Computed values

Q: What does PBEsol give for Ba3MgTa2Se9 (space group P-3m1) (remark: without LO-TO splitting)?
A: The ω_max(Γ) is 311 1/cm.

Q: What does PET-OMat-S+D3(BJ) (machine-learned potential) give for RbAuTeSe2 (space group C2/c) (remark: without LO-TO splitting)?
A: The ω_max(Γ) is 224 1/cm.

Task: estimate the PET-MAD-S 1.6 (machine-learned potential) result for AuZn8 (space group I4/mmm) (remark: without LO-TO splitting).
Answer: ω_max(Γ) 168 1/cm

Q: What does SevenNet-0 (machine-learned potential) give for Ti3Ru4Sb (space group R-3m) (remark: without LO-TO splitting)?
A: The ω_max(Γ) is 213 1/cm.

Q: What does SevenNet-l3i5 (machine-learned potential) give for Mg2Y3Sn (space group P-3m1) (remark: without LO-TO splitting)?
A: The ω_max(Γ) is 200 1/cm.

When Ca2CoWO6 (P21/c) is measured, the highest zone-centre phonon is 825 cm⁻¹ (powder, Raman).
Q: What does PET-OMat-S (machine-learned potential) give for Ca2CoWO6 (space group Fm-3m) (remark: without LO-TO splitting)?
A: The ω_max(Γ) is 877 1/cm.

Q: What does MACE-MPA-0 (machine-learned potential) give for LaLuAl2O6 (space group P-3m1) (remark: without LO-TO splitting)?
A: The ω_max(Γ) is 831 1/cm.

Q: What does PET-MAD-S 1.6 (machine-learned potential) give for RbAg3I6 (space group Cmmm) (remark: without LO-TO splitting)?
A: The ω_max(Γ) is 152 1/cm.